Simulation summary

compound  space group  method  volume [Å³/atom]  experiment
RbCa2Th2Ti4VO16  P-1  r2SCAN meta-GGA  12.8  -
PdY<sub>2</sub>  #139  r2SCAN meta-GGA  25.3  -
Sn<sub>14</sub>Ti<sub>4</sub>RhBiO<sub>40</sub>  #2  r2SCANh  11.7  -
SrMnO3  C2221  HSE06 hybrid DFT  11.6  SrMnO3 (P63/mmc): volume 11.64 Å³/atom (diffraction)
Zr<sub>14</sub>O<sub>3</sub>N<sub>13</sub>  #6  DFT (PBEsol)  11.8  -
Mn12Ge11O32(CO4)  P1  HSE06 hybrid DFT  11.8  -
TiHf<sub>5</sub>Ba<sub>6</sub>O<sub>18</sub>  #38  r2SCAN meta-GGA  14.4  -
In<sub>4</sub>Cd<sub>7</sub>Ag<sub>4</sub>LiSe<sub>15</sub>I  #1  HSEsol  27.7  -
AuCu<sub>3</sub>H  #221  r2SCAN meta-GGA  10.9  -
GdCa<sub>6</sub>KF<sub>16</sub>  #187  r2SCAN meta-GGA  12.6  -
Mg<sub>6</sub>Sb<sub>2</sub>Te<sub>3</sub>  #44  r2SCAN+rVV10  31.9  -
Hf5ZrS8  Pm  r2SCAN meta-GGA  19.1  -
Ag<sub>6</sub>Ta<sub>12</sub>N<sub>5</sub>  #12  DFT (PBEsol)  14.6  -
SmCu2Si2  I4/mmm, tetragonal  r2SCAN meta-GGA  16.0  -
BiLa  #139  optB86b-vdW  41.8  -
Pr2ZrS5  Pnma  r2SCAN meta-GGA  21.9  -
ReCuAgCl<sub>6</sub>  #4  r2SCAN+rVV10  22.2  -
Bi<sub>2</sub>Cs<sub>4</sub>O<sub>5</sub>  #2  r2SCAN+rVV10  25.5  -
GaVB  #63  r2SCAN meta-GGA  10.9  -
CoHf<sub>26</sub>  #197  r2SCAN meta-GGA  21.9  -
NbHf<sub>2</sub>Sb<sub>2</sub>  #129  r2SCAN meta-GGA  21.8  -
Na<sub>15</sub>SrO(CN<sub>2</sub>)<sub>7</sub>(OH)  #8  r2SCAN+rVV10  12.7  -
Hf<sub>3</sub>In<sub>2</sub>S<sub>6</sub>  #162  r2SCAN meta-GGA  24.3  -
HfSn3O8  Cmmm  r2SCAN meta-GGA  12.2  -